Computed values

r2SCAN+rVV10 gives the (10-11) surface of Ta(SeO3)F3 (P3) (remark: may be polar) a surface energy of 0.61 J/m2.
HSE06 predicts that garnet-type Tm2Ca3Ge3O12 (remark: 4f levels left out) has a calculated least direct gap of 5.28 eV.
In experiments on Ta2B (C16, tetragonal, I4/mcm), the density is 15.18 g/cm³ (calculated from the unit cell). r2SCAN gives trigonal tantalum boride (Ta2B) (P-3m1) a density of 14.22 g/cm³, an energy above competing phases of 189 meV/atom, a cohesive energy of 7.80 eV/atom and a states at Fermi level of 0.73 per eV per atom.
r2SCANh predicts that Ca9Y2O12 (C2/m) has a formation energy of -3.31 eV/atom.
r2SCAN predicts that the (103) surface of orthorhombic lanthanum titanium niobium nitride (LaTi3NbN5) (Pmmn) has a surface energy of 1.22 J/m2.
r2SCAN gives the (130) surface of HfTa2Fe2CuInSb2 (Imm2) (no spin) a surface energy of 2.15 J/m2.
r2SCAN+U predicts that monoclinic copper scandium titanium oxide (CuScTi12O26) (C2/m) has a formation energy of -3.21 eV/atom.
RPBE gives chalcopyrite SnMgSb2(110) an adsorption energy of whole CO2 in RPBE of -0.10 eV.
r2SCAN predicts that SrNdGaO4 (P21/c) has a bulk modulus of 124 GPa.
r2SCAN predicts that the (10-14) surface of LuAlF6 (R-3) has a surface energy of 1.00 J/m2.
the study of adsorption in HSE06+D4 (starting from r2SCAN's structures) gives tetragonal ZnCuAgSiS4(110) (I-4) (slab: large) an adsorption energy of CO by HSE06+D4 of -0.67 eV.
r2SCAN gives the (100) surface of cubic scandium telluride (Sc3Te4) (I-43m) an adsorption energy of whole CO2 in r2SCAN of -1.27 eV.
DD-r2SCANH predicts that rhombohedral MgSi2C2 (R-3m) has a calculated band gap of 1.09 eV.
r2SCAN+rVV10 gives orthorhombic gallium chloride (Ga3Cl7) (Pna2_1) a depth of the self-trapped hole's level of 2.97 eV, a hole self-trapping energy of 1.40 eV and a hole hopping barrier of 0.64 eV.
r2SCAN predicts that the (132) surface of Ti3Ru6AlSi2 (Immm) has a work function of 4.58 eV.
r2SCAN gives monoclinic Mg2As2O7 (P2_1) a net magnetic moment of 0.00 μB/atom.
HSE06+D3 gives monoclinic In7Bi3TlSbS18 (Pm) a calculated least direct gap of 2.24 eV, a density of 5.73 g/cm³ and an energy above competing phases of 28 meV/atom.
BEEF-vdW, on RPBE's structures predicts that orthorhombic Sc-Au-Ga compound ScAu2Ga(130) (Cmcm) (slab: large) has an adsorption energy of H by BEEF-vdW of -0.16 eV, an adsorption energy of S by BEEF-vdW of -2.18 eV and an adsorption energy of H less that of S by BEEF-vdW of 2.02 eV.
HSE06 with spin-orbit coupling where it matters, at 300 K gives monoclinic YAsO4 (P2_1/c) (carriers: electrons) a density-of-states mass of the electrons in HSE06 of 0.47 mₑ.
r2SCAN predicts that rhombohedral Pd-Pt-Cu-Zn compound Pd4PtCu4Zn(11-20) (R3m) (remark: on (11−20), with the saddle 0.18 eV below the gas) has a barrier to splitting gaseous H2 in r2SCAN of 0 eV.
r2SCAN+rVV10 predicts that monoclinic Ca4PBr5 (C2/m) has a shear modulus of 16 GPa and a Young's modulus of 40 GPa.
r2SCAN+rVV10 predicts that the (10-10) surface of hexagonal lithium tin phosphide (LiSnP) (P6_3mc) has a surface energy of 0.72 J/m2.
r2SCAN gives the (11-22) surface of hexagonal strontium platinum antimonide (SrPtSb) (P-6m2) a surface energy of 0.77 J/m2.
HSE06 predicts that BaLu2S4 (Pnma) has a calculated band gap of 2.59 eV.
r2SCAN predicts that monoclinic sodium copper tin oxide (NaCu3Sn2O6) (C2/m) has a bulk modulus of 117 GPa.
Experimentally, Be2SiO4 (phenakite, R-3) has a formation enthalpy of -2145.6 kJ/mol (298.15 K). r2SCAN gives triclinic Be2SiO4 (P-1) a formation energy of -2.98 eV/atom.
In the lab, Ti5Ge3 (P63/mcm) shows a formation enthalpy of -558 kJ/mol (give or take 0.052, by the third law with an estimated entropy, at 298 K, by Knudsen effusion mass spectrometry). r2SCAN gives hexagonal titanium germanide (Ti5Ge3) (P6_3/mcm) a formation energy of -0.75 eV/atom.
r2SCAN gives hexagonal NaB3C2N2 (P-6) a volume of 11.3 Å³/atom.
r2SCAN gives monoclinic Al4Ga3MgLi7O15 (C2/m) a volume of 8.4 Å³/atom.
RPBE gives the (001) surface of MnCo (P4/mmm) an adsorption energy of H by RPBE of -0.18 eV.
Experimentally, RbIO3 (Pm-3m) has a volume of 18.47 Å³/atom (diffraction). r2SCAN gives rhombohedral RbIO3 (R3m) a volume of 18.7 Å³/atom.
r2SCAN gives cubic holmium palladium sulfide (HoPd3S4) (Pm-3n) a formation energy of -1.04 eV/atom.